Simulation summary

At the r2SCAN meta-GGA level, HfNb<sub>2</sub>Al (P2<sub>1</sub>/m, monoclinic) shows a heat of formation of -0.2 eV atom⁻¹.

At the r2SCAN+rVV10 level, InTeS (P2<sub>1</sub>/c, monoclinic) shows an average electron effective mass of 0.30 m_e.

According to r2SCAN meta-GGA, CuNiSnS<sub>4</sub> (Imma, orthorhombic) has an average Bader volume of Cu of 14.1 Å^3, an average Bader volume of Ni of 10.1 Å^3, an average Bader volume of Sn of 14.2 Å^3 and an average Bader volume of S of 22.4 Å^3.

At the r2SCAN meta-GGA level, MgGaAs (Cmcm, orthorhombic) shows a 44 component of the elastic stiffness tensor in Voigt notation of 38.2 GPa, a 55 component of the elastic stiffness tensor in Voigt notation of 14.8 GPa and a 66 component of the elastic stiffness tensor in Voigt notation of 50.0 GPa.

At the r2SCAN+rVV10 shifted to the HSE06 gap level, Na<sub>2</sub>PmErTe<sub>4</sub> (P2/m, monoclinic) (remark: 4f levels left out) shows a calculated excess of the optical onset over the energy gap of 0.97 eV, an absorption threshold for vertical transitions at α = 10 μm⁻¹ of 2.84 eV, a direct contribution to the absorption coefficient at 589 nm of 0.19 per μm and a limiting efficiency of a 0.5-micrometre-thick solar cell based on the direct absorption spectrum of 9.6 %.

According to r2SCAN meta-GGA, FeRuIr<sub>2</sub> (I4/mmm, tetragonal) has a Fe 3d electron count per atom (filled states) of 6.5, an E<sub>F</sub>-referenced center of mass of the occupied Fe 3d partial DOS of -3.37 eV, a Ru 4d electron count per atom (filled states) of 7.3, an E<sub>F</sub>-referenced center of mass of the occupied Ru 4d partial DOS of -3.08 eV, an Ir 5d electron count per atom (filled states) of 7.9 and an E<sub>F</sub>-referenced center of mass of the occupied Ir 5d partial DOS of -3.58 eV.

At the r2SCAN meta-GGA level, Hf3Se4 (P63/m) shows a 11 component of the elastic stiffness tensor in Voigt notation of 105 GPa, a 12 component of the elastic stiffness tensor in Voigt notation of 46.1 GPa, a 13 component of the elastic stiffness tensor in Voigt notation of 47.3 GPa, a 33 component of the elastic stiffness tensor in Voigt notation of 126 GPa and a 44 component of the elastic stiffness tensor in Voigt notation of 55.3 GPa.

At the r2SCAN meta-GGA level, CsTlZnF<sub>6</sub> (Imma, orthorhombic) shows a conduction-band effective mass along b of 0.67 m_e, a conduction-band effective mass along a of 0.71 m_e and an electron m* (∥ c) of 0.82 m_e.

At the r2SCAN meta-GGA level, Ba3Mn3N5 (P-1) shows a G of 35.2 GPa, an E of 91.4 GPa, a Poisson's coefficient ν of 0.30, a ρ<sub>calc</sub> of 5.72 g/cm3, a bulk modulus (K) of 72.8 GPa and an A<sub>U</sub> of 0.52.

At the r2SCAN meta-GGA level, Ca<sub>3</sub>SiO<sub>4</sub>Cl<sub>2</sub> (P2<sub>1</sub>/c, monoclinic) shows an average volume per atom of 17 Å³/atom. In the lab, it shows a volume of 16.57 Å³/atom (298 K, diffraction).

At the r2SCAN+U+rVV10 level, Sr3MnBr8 (C222) shows an effective valence band density of states (300 K) of 3.2e+20 cm⁻³, a ΔE to next VB (same spin) of 0.00 eV and an absolute VBM↑–VBM↓ separation of 0.51 eV.

At the r2SCAN meta-GGA level, La<sub>3</sub>Sc<sub>2</sub>S<sub>7</sub> (Cm, monoclinic) shows a 11 component of the elastic stiffness tensor in Voigt notation of 104 GPa, a 12 component of the elastic stiffness tensor in Voigt notation of 49.9 GPa, a 13 component of the elastic stiffness tensor in Voigt notation of 66.3 GPa, a 22 component of the elastic stiffness tensor in Voigt notation of 141 GPa, a 23 component of the elastic stiffness tensor in Voigt notation of 47.1 GPa and a 33 component of the elastic stiffness tensor in Voigt notation of 132 GPa.

According to r2SCAN meta-GGA, the 193Ir Mössbauer spectrum of Mg6RhIr2 (P-3m1) has an Ir isomer shift δ (vs. Ir metal) of 0.21 mm/s.

At the r2SCAN+rVV10 level, K<sub>2</sub>CeTbTe<sub>4</sub> (P2/m, monoclinic) shows an average volume per atom of 36 Å³/atom.

According to r2SCAN meta-GGA, Ti<sub>6</sub>Sb<sub>2</sub>S (P-62m, hexagonal) (remark: metallic, and in good metals electrons carry most of the heat) has a B/G ratio of 2.24, a v<sub>l</sub> of 5.88 km/s, a shear wave velocity of 3.11 km/s, an average speed of sound of 3.47 km/s, a Debye characteristic temperature of 401 K and a minimum lattice thermal conductivity of 1.0 W/m·K.

At the r2SCAN meta-GGA level, AgAuZn<sub>2</sub> (Cm, monoclinic) shows a NN Au–Zn separation of 2.69 Å, a d<sub>NN</sub>(Zn–Zn) of 2.70 Å and a NN Ag–Zn separation of 2.72 Å.